When TaNb2Mo8 (C2/m) (+1% biaxial strain in the (001) plane) is calculated with PBEsol, the density of states within about 0.4 eV of the Fermi energy is 0.532 states/eV per atom, the strain energy is 3.474 meV atom⁻¹ and the avg. in-plane stress (+ = tension) is 3.539 GPa.
We ran PBEsol on MgGa2SnN4 (Amm2) and found that its V/N is 12.6 A^3/atom.
When Pb3Hg2Se5 (R-3m) is calculated with r²SCAN, the density of states within about 0.2 eV of the Fermi energy is 0.047 states/eV per atom.
When Fe2B3 (#63) is calculated with PBEsol+DMFT, the largest screened d-shell local moment in the paramagnetic phase is 0.930 μB, the instantaneous d-shell moment (maximum over sites) is 1.901 μB and the mass enhancement factor is 2.264.
When WNi2 (#12) is calculated with r²SCAN, the V/N is 12.2 A^3/atom.
We ran PET-OMat-S (machine-learned potential) on CrZnO2 (#166) and found that its V/N is 12.2 A^3/atom.
We ran PET-OMAD-S (machine-learned potential) on Sr2Al2Se5 (#46) and found that its polycrystalline shear modulus in the Voigt-Reuss-Hill approximation is 18.43 GPa, its E_Hill is 49.09 GPa, its Poisson's ratio νH in the Hill approximation is 0.332, its longitudinal sound speed in the polycrystalline material is 4.055 km/s, its polycrystalline shear wave velocity is 2.035 km/s and its Debye temperature from elastic constants is 229.7 K.
In experiments on IrSi (Pnma), the volume is 13.99 Å³/atom (diffraction). When MnP-type IrSi (Pnma) is calculated with SevenNet-l3i5 (machine-learned potential), the V/N is 14.3 A^3/atom.
Experiment gives C8H9NOS (P-1) at ambient pressure a volume of 10.35 Å³/atom (223 K, diffraction). We ran MACE-MPA-0+D3(BJ) (machine-learned potential) on C8H9NOS (P-1) (at 4.5 GPa) and found that its V/N is 8.8 A^3/atom.
We ran PET-MAD-S 1.6 (machine-learned potential) on Nb6AlPb (Pm-3) and found that its bulk elastic modulus is 135 GPa.
When Cr3Pd (#223) is calculated with TM, the V/N is 12.2 A^3/atom.
We ran EAM (force field) on Ti6CoPd (#139) and found that its min. optical phonon freq. at Γ (imag. as negative) is 91.21 cm^-1.
We ran PBEsol on Zr3MoCo2Cu2 (#99) (fixed Ti3MoCo2Cu2 cell) and found that its calculated E_gap is 0.00 eV.
We ran LDA (VWN) on MgCdPd4Ga2 (P4/mmm) and found that its density of states within about 0.2 eV of the Fermi energy is 0.399 states/eV per atom.
As measured, C12H30I4N2 (C2/m) has a = 25.963, b = 7.559, c = 5.826 Å (single crystal, 295 K, single-crystal X-ray diffraction, on the paper's own axes). We ran r²SCAN on C12H30I4N2 (#12) (1.5 GPa) (remark: doubtful: two programs disagree under PBEsol) and found that its b-axis length is 7.478 Å.
When BaCu2Si (#160) is calculated with PBEsol, the density of states within about 0.2 eV of the Fermi energy is 0.488 states/eV per atom and the mean Fermi velocity ⟨vF⟩ is 4.730 10⁵ m/s.
We ran PET-OMat-S+D3(BJ) (machine-learned potential) on Hf2Pt2GaBi (#115) and found that its bulk elastic modulus is 149 GPa.
When CO2 (Pa-3) at ambient pressure is measured, the volume is 14.82 Å³/atom (150 K, diffraction). When CO2 (#62) (3 GPa) is calculated with r²SCAN+D3(BJ), the V/N is 11.7 A^3/atom.
When CrTiTaC3 (#44) is calculated with SevenNet-0 (machine-learned potential) (remark: without LO-TO splitting), the highest optical phonon frequency at Γ is 577 cm^-1.
We ran LDA on SrCaNI (#166) and found that its V/N is 23.0 A^3/atom.
When SnPtSSe3 (P3m1) is calculated with rev-vdW-DF2, the V/N is 22.7 A^3/atom.
We ran BEEF-vdW on Xe (#194) (1.5 GPa) and found that its elastic stiffness constant C33 is 17.02 GPa, its elastic stiffness constant C44 is 3.05 GPa and its Poisson's ratio νH in the Hill approximation is 0.332.
We ran PBEsol on CaB2O4 (#66) and found that its electron effective mass is 1.14 m_0.
When Mo4ZrSTe9 (#8) is calculated with HSE06 (remark: doubtful: it includes the strain energy of another functional's geometry), the formation energy is -0.45 eV atom⁻¹.
When MoIr3Ni2 (#12) is calculated with MACE-MPA-0 (machine-learned potential), the min. optical phonon freq. at Γ (imag. as negative) is 86.90 cm^-1.
We ran r²SCAN on orthorhombic TiNiSi (#62) (shear strain of +3.6% between the [010] and [001] directions) and found that its density of states within about 0.4 eV of the Fermi energy is 0.477 states/eV per atom, its strain energy is 6.574 meV atom⁻¹ and its shear stress is 4.509 GPa.
When Sr2BiSbO6 (#12) is calculated with WC, the calculated direct gap Eg,dir is 2.710 eV.
We ran HSE06 on In2Cu (P-3m1) and found that its calculated E_gap is 0.00 eV.
We ran SevenNet-l3i5 (machine-learned potential) on Ti4RuFe3 (#139) (biaxial ε∥ = -1.5%, (001) plane) and found that its V/N is 13.1 A^3/atom.
In experiments on unstrained LiAlSe2 (Pna21), the band gap is 3.6 eV (powder, optical band gap). When LiAlSe2 (#122) (-1.6% uniaxial deformation along [100]) is calculated with DD-RSH-CAM, the calculated direct gap Eg,dir is 4.593 eV.
We ran PBEsol on Na2InGaS4 (#38) and found that its min. optical phonon freq. at Γ (imag. as negative) is 36.73 cm^-1, its average electronic part of the relative permittivity is 4.597 and its n_avg (long-wavelength limit, mean over directions) is 2.144.
When CsMnC3N3 (Fm-3m) (-0.75% uniaxial strain along [111]) is calculated with HSE06, the net magnetic moment μ is 0.12 μB/atom.